VPt2Se4Te2 [C2/m] | r2SCAN+rVV10 | total magnetic moment per atom: 0.19 μB per atom
Co8SiGe [P4/m] | HSE06 | total magnetic moment per atom: 1.39 μB per atom
K2CrOCl5 [Cm] | HSE06 | total magnetic moment per atom: 0.11 μB per atom
MnCo2S4 [P-1] | r2SCAN (remark: not the ground state; doubtful: it relaxed to a cell whose proportions differ from the given one's by over 8%) | total magnetic moment per atom: 0.00 μB per atom
ZrGd3O [P-4m2], uniaxial strain ε = -4.5% along [001] | r2SCAN | total magnetic moment per atom: 0.00 μB per atom
CoGe2 [P-62m] | r2SCAN+rVV10 | total magnetic moment per atom: 0.23 μB per atom
MoZrS2Te2 [P-6m2] | r2SCAN | total magnetic moment per atom: 0.00 μB per atom
MnPrSi [P4/nmm], fixed PrRhSi cell | EV93 | total magnetic moment per atom: 1.39 μB per atom
RbOsF6 [R-3m] | MGGAC | total magnetic moment per atom: 0.38 μB per atom
Y5Co4Cu [P4/mmm] | WC | total magnetic moment per atom: 0.18 μB per atom
YMnSi [P4/nmm] | PBEsol | total magnetic moment per atom: 0.61 μB per atom
2H-VTe2 [P63/mmc] | LDA (VWN) | total magnetic moment per atom: 0.26 μB per atom
Pb4Mn [Im-3m] | PBEsol | total magnetic moment per atom: 0.76 μB per atom
PbMnSc [P63/mmc] | r2SCAN+rVV10 | total magnetic moment per atom: 1.05 μB per atom
Ra2LaRuO6 [Fm-3m] | optB86b-vdW (remark: not the ground state) | total magnetic moment per atom: 0.30 μB per atom
CdVAlO4 [Imma] | HSE06 | total magnetic moment per atom: 0.29 μB per atom
L12 Ni3Mn [Pm-3m] | rSCAN | total magnetic moment per atom: 1.38 μB per atom; vs measured: saturation moment per atom = 1.1 μB (Cu3Au type, 0 K, ordered state)
HfMnCuRh [F-43m], on the lattice of HfMnIrRh | r2SCAN | total magnetic moment per atom: 1.13 μB per atom
NiCo4Sc5 [P4/mmm] | r2SCAN+rVV10 | total magnetic moment per atom: 0.12 μB per atom
Co2ZrAs2 [I4/mmm], fixed ZrCo2P2 cell | HSE06 | total magnetic moment per atom: 0.31 μB per atom
TaFe2Ge [Fm-3m] | WC | total magnetic moment per atom: 0.25 μB per atom
ZnCoLa [P-6m2], fixed LaIrZn cell | r2SCAN (remark: doubtful: the cells may be in different spin or electronic states, so their differences needn't come from the stated change) | total magnetic moment per atom: 0.35 μB per atom
tetrataenite (FeNi), uniaxial strain ε = +3% along [100] | optPBE-vdW | total magnetic moment per atom: 1.63 μB per atom; vs measured: unstrained Fe0.5Ni0.5 (alloy, Fm-3m): saturation moment per atom = 1.65 μB (magnetisation)
WMo2Co2 [I4mm] | PBEsol | total magnetic moment per atom: 0.29 μB per atom